DFT results

Experiment gives GaAl3O6 (alloy, R-3c) a band gap of 7.88 eV (film, XPS energy-loss onset). With HSE06@PBE, we obtain for GaAl₃O₆ in R3, no. 146 a calculated Eg^dir of 6.360 eV.

Calculations on Li₂PbO₂ in C2/c, no. 15 with revPBE yield a conduction-band effective mass of 0.65 m_0.